Computed values

Q: What does DFT-PBEsol give for a neutral Sc monovacancy (site 3 of 3) in monoclinic scandium zirconium antimonide (Sc5ZrSb6) [C2/m, #12] (48-atom cell)?
A: The density of states within about 0.4 eV of the Fermi level is 0.288 states/eV per atom.

Task: estimate the DFT-HSE06 result for a Cu atom occupying an Au lattice site in monoclinic Mg2Y3Au2AgIn [Cm, #8] (1 in 6).
Answer: density of states within about 0.4 eV of the Fermi level 0.553 states/eV per atom

Task: estimate the DFT-r2SCAN result for the neutral Ca self-interstitial in rhombohedral Sr-Ca-Al compound Sr4CaAl9 [R-3m, #166] (28-atom cell).
Answer: density of states within about 0.4 eV of the Fermi level 0.409 states/eV per atom

Q: What does DFT-PBEsol give for a Pd atom occupying an Ir lattice site (next to 8 Ir and 4 Ru) in tetragonal Ru-Ir compound RuIr3 [P4/mmm, #123] (1 in 24)?
A: The density of states within about 0.4 eV of the Fermi level is 0.920 states/eV per atom.

Task: estimate the DFT-r2SCAN result for an Y atom occupying a Ta lattice site in theta-TaN (1 in 18).
Answer: density of states within about 0.4 eV of the Fermi level 0.241 states/eV per atom

Task: estimate the HSEsol result for a neutral Ta-on-Sn antisite defect in trigonal Ta-Co-Sn compound Ta6CoSn2 [P31m, #157] (27-atom cell).
Answer: density of states within about 0.4 eV of the Fermi level 0.491 states/eV per atom

Task: estimate the HSE12s result for L12 FePd3 [Pm-3m].
Answer: density of states within about 0.4 eV of the Fermi level 0.395 states/eV per atom, spin polarisation near the Fermi level -32.37 % and largest spin moment on one atom 4.021 μB
In the lab, it shows an ordered moment of 2.73 μB (ordered AuCu3 type, for Fe).

Q: What does rev-vdW-DF2 give for WC-type NbN?
A: The density of states within about 0.4 eV of the Fermi level is 0.159 states/eV per atom.

Q: What does DFT-HSE06 give for a neutral Ga-on-Ir antisite defect (10-fold site) in monoclinic Y-Ir-Ga compound Y4Ir4Ga [C2/m, #12] (27-atom cell)?
A: The density of states within about 0.4 eV of the Fermi level is 0.469 states/eV per atom.

Task: estimate the OFR2 result for Pd4Au7 [P-1].
Answer: density of states within about 0.4 eV of the Fermi level 0.475 states/eV per atom

Q: What does DFT-HSE06 give for a Ga atom occupying a Ge lattice site (site 12 of 13) in triclinic tin germanide (SnGe13) [P1, #1] (1 in 26)?
A: The density of states within about 0.4 eV of the Fermi level is 0.129 states/eV per atom.

Q: What does optB88-vdW give for a Zr atom occupying a Ti lattice site in 1T-TiTe2 [P-3m1, #164] (1 in 9)?
A: The density of states within about 0.4 eV of the Fermi level is 0.535 states/eV per atom.